Calculated properties

1. trigonal BaMnWO6 [P312]: HSE06 formation energy from the elements -2.30 eV/atom
2. orthorhombic CdZn3SeTe3 [Amm2], (010)-plane biaxial strain: +0.5%: PBEsol V/N 28.1 Å³/atom
3. BaZnGa3 [I-4m2]: r2SCAN V/N 22.0 Å³/atom
4. monoclinic Au2CdSiS3Te [Cm]: PBEsol (remark: doubtful: it relaxed to a cell whose proportions differ from the given one's by over 8%) Voigt–Reuss–Hill shear modulus 14.13 GPa, Hill Young's modulus E_H 38.46 GPa, polycrystalline Poisson's ratio ν (Hill average) 0.361, longitudinal acoustic velocity (polycrystalline average) 3.063 km/s, aggregate shear-wave velocity V_S 1.429 km/s
5. rhombohedral MoPd4 [R-3m]: EAM (force field) (remark: without LO-TO splitting) highest phonon wavenumber at q = 0 (without LO–TO splitting) 199 cm^-1
6. rhombohedral BaSiF [R-3m]: HSE06 computed smallest valence-to-conduction band gap at the same k-point 0.494 eV
7. rhombohedral Al7N2P4As [R3m]: r2SCAN V/N 17.7 Å³/atom
8. orthorhombic InAl2BSb4 [Amm2]: r2SCAN V/N 27.9 Å³/atom
9. orthorhombic PtSnS [Pca2_1]: r2SCAN largest normal-mode wavenumber at the simulation cell's Brillouin-zone center 330.1 cm^-1
10. trigonal In2CCl2 [P-3m1]: r2SCAN formation energy from the elements -0.31 eV/atom
11. NiCuAl2 [R3m]: r2SCAN out-of-plane (c-axis) ρλ product 10.88 10⁻¹⁶ Ω m²
12. tetragonal LaPdGe2Si [I4mm]: MACE-MPA-0 (machine-learned potential) V/N 20.0 Å³/atom
13. tetragonal NbV2Rh3 [P4/mmm]: MACE-MPA-0 (machine-learned potential) formation energy from the elements -0.39 eV/atom
14. BaAl2S4 [I422]: LDA orientationally averaged effective hole mass (harmonic average) 1.630 m₀
15. alpha′-gallium(III) sulfide [Cc]: HSE06 V/N 22.3 Å³/atom; vs measured: volume 21.34 Å³/atom (294 K, diffraction)
16. anatase TiO2 [I41/amd], +1.5% shear strain between [001] and [100]: r2SCAN strain energy 0.404 meV/atom, shear stress 0.759 GPa
17. monoclinic In3GaSe3S [Cm]: HSE06+D3(BJ) V/N 26.3 Å³/atom
18. tetragonal MgZnSe2 [I-42d]: PBEsol longitudinal acoustic velocity (polycrystalline average) 4.412 km/s, aggregate shear-wave velocity V_S 2.176 km/s, θ_D from the mean sound velocity 251.3 K
19. Li5Pd [P-62m]: PBEsol electronic DOS in a window of about ±0.2 eV centered on the Fermi energy 0.343 states/eV per atom
20. rhombohedral Ga4Al3NSb6 [R3m]: PBEsol formation energy from the elements 0.01 eV/atom
21. cubic Cs2RbRhCl6 [Fm-3m]: r2SCAN cell parameter a 10.84 Å, theoretical density 3.480 g cm⁻³, average nearest-neighbor distance 2.722 Å, shortest Rb–neighbor distance in the first coordination shell 3.068 Å, maximum distance from Rb to its first-shell neighbors 3.068 Å
22. orthorhombic Cs2SeF2BrCl3 [Fmm2]: PET-MAD-S 1.6 (machine-learned potential) V/N 29.7 Å³/atom
23. rhombohedral ScInAl2N4 [R-3m]: r2SCAN V/N 10.1 Å³/atom
24. trigonal Pt3SSe2Te3 [P3m1], ε_[1-100] = +1%, uniaxial: rVV10 V/N 23.7 Å³/atom